Calculated properties

compound, symmetry, case, functional, remark, result, experimental value
monoclinic silver(I) telluride, -, under biaxial strain of +1.6% in the (010) plane, r²SCAN, -, volume 23.4 Å³/atom, "unstrained Ag2Te (P21/c): volume = 22.56 Å³/atom (297 K, diffraction)"
cubic rhenium trioxide, -, under biaxial strain of +1% in the (110) plane, GGA-PBEsol, -, density 7.187 g/cm³; mean distance to the nearest neighbour 1.890 Å; shortest distance from O to its first shell of neighbours 1.886 Å; longest distance from O to its first shell of neighbours 1.903 Å; strain normal to the (110) plane -0.813 %, unstrained ReO3 (Pm-3m): density = 7.43 g/cm³
palladium(II) oxide, "F-43m, no. 216", -, GGA-PBE, "doubtful: a missing or small moment may come from starting with too little spin, or none", energy relative to the P42/mmc structure 613.0 meV/atom, -
intermetallic Ti3Ag, "Pm-3m, no. 221", "+2% (001) biaxial strain, out-of-plane dimension fixed", r²SCAN, -, computed band gap 0.00 eV, -
2H-CuInO2, P63/mmc, -3% biaxial strain in the (0001) plane, GGA-PBEsol, -, "energy relative to the unstrained cell 16.36 meV/atom; mean in-plane stress, positive in tension -6.216 GPa", -
gold diantimonide, "Fm-3m, no. 225", -, PET-OMat-S (machine-learned potential), -, volume 27.0 Å³/atom, volume = 24.57 Å³/atom (diffraction)
LaLuNbO8Ta, "P2, no. 3", -, r²SCAN, doubtful, mean electron mass 2.95 m_e, -
MoS2Se2W, "Pm, no. 6", under biaxial strain of +2% in the (001) plane, PET-OMAD-S+D3(BJ) (machine-learned potential), -, "energy relative to the unstrained cell 11.79 meV/atom; mean in-plane stress, positive in tension 5.194 GPa", -
cobalt palladium nickel germanide (Co2Pd3Ni3Ge8), "Pm, no. 6", -, GGA-PBE, -, lattice constant a 5.590 Å; lattice constant b 3.451 Å; lattice constant c 12.18 Å; density 8.442 g/cm³; mean distance to the nearest neighbour 2.404 Å; β of the conventional cell 90.15 °, -
manganese ruthenium niobium oxide (Mn2RuNbO6), "R3, no. 146", -, r2SCAN+rVV10, not the ground state; doubtful, net moment 0.90 μB/atom, -
2H-tungsten diselenide, -, under biaxial strain of +1% in the (0001) plane, DFT-LDA, -, lowest optical phonon at the zone centre (negative if imaginary) 24.59 cm⁻¹, -
HfCoNiSi2, I-4m2, -, SevenNet-0 (machine-learned potential), -, volume 13.5 Å³/atom, -
BiBr2CuI2, "P2/m, no. 10", -, vdW-DF-C09, -, mean electron mass 0.52 m_e, -
vanadium ruthenium cobalt silicide (V3RuCo2Si3), "Imm2, no. 44", under biaxial strain of -1.2% in the (001) plane, GGA-PBEsol, -, longest distance from Ru to its first shell of neighbours 2.493 Å; strain normal to the (001) plane 1.270 %, -
intermetallic YNb, "Pm-3m, no. 221", -, GGA-PBE, -, volume 23.5 Å³/atom, -
intermetallic Au7Cu, "C2/m, no. 12", "+3% (100) biaxial strain, out-of-plane dimension fixed", GGA-PBEsol, "doubtful: the k-mesh, or the interpolation on it, may be too coarse", density of states within about 0.2 eV of the Fermi level 0.272 states/eV per atom, -
CdZnSSe, P3m1, "-2.25% biaxial strain in the (0001) plane, other dimensions held", PET-OMat-S (machine-learned potential), -, "energy relative to the unstrained cell 9.402 meV/atom; mean in-plane stress, positive in tension -2.829 GPa", -
nickel vanadium arsenide (NiVAs2), "Pmn2_1, no. 31", uniaxial [100] strain of -0.8%, GGA-PBE, -, net moment 0.24 μB/atom, -
AsGa3Sb2, "P3m1, no. 156", under biaxial strain of +1% in the (0001) plane, r²SCAN, -, volume 27.3 Å³/atom, -
BCRe, "P6_3mc, no. 186", -, PET-OMat-S (machine-learned potential), -, volume 8.8 Å³/atom, -
TaWMo6, Pm, -1% biaxial strain in the (001) plane, PET-OMAD-S (machine-learned potential), -, volume 15.5 Å³/atom, -
Zr3Sn3N8, P-6, at 10 GPa, GGA-PBE, -, computed band gap 1.04 eV, -
intermetallic LiIrAl2, "Fm-3m, no. 225", lattice fixed to that of LiIrGa2, PET-OMat-S (machine-learned potential), -, bulk modulus 119 GPa, -
aluminium phosphide, "R-3m, no. 166", -, RPBE+D3, -, energy of formation -0.37 eV/atom, "AlP (F-43m): formation enthalpy = -166.5 kJ/mol (single crystal, 298 K)"
InGa7Se8, P3m1, "-4.5% biaxial strain in the (0001) plane, other dimensions held", HSE06@PBE, -, computed smallest direct gap 2.266 eV, -
CGeSi2, "Pm, no. 6", at 1.5 GPa, GFN1-xTB (tight binding), -, volume 16.5 Å³/atom, -
intermetallic MnFe3, "Pm-3m, no. 221", -, DFT-LDA, doubtful, net moment 0.67 μB/atom, -
yttrium scandium indium nitride (YSc2InN4), "I4/mmm, no. 139", uniaxial [100] strain of +2.25%, GGA-PBEsol, -, computed smallest direct gap 0.560 eV, -
GeS2Sb2Te2, -, "sheet, strained -1.6% along both in-plane axes", r²SCAN, doubtful, electron affinity 5.34 eV, -
intermetallic HfNbTa2Mo4, "P4/mmm, no. 123", -, SevenNet-0 (machine-learned potential), -, shear modulus (Hill average) 29.47 GPa; Young's modulus (Hill average) 84.43 GPa; elastic constant C11 247.8 GPa; elastic constant C12 198.2 GPa; elastic constant C13 181.0 GPa; elastic constant C33 262.4 GPa, -
Zr4CoCu, I422, -, GGA-PBE, -, density 7.242 g/cm³; mean distance to the nearest neighbour 2.721 Å; lattice constant a 6.537 Å; lattice constant c 5.231 Å; mean distance from the Cu site to its 10 nearest neighbours 2.742 Å, -
tungsten molybdenum oxide (WMoO6), "Pmm2, no. 25", -, GW (G0W0@PBE), -, computed band gap 0.87 eV, -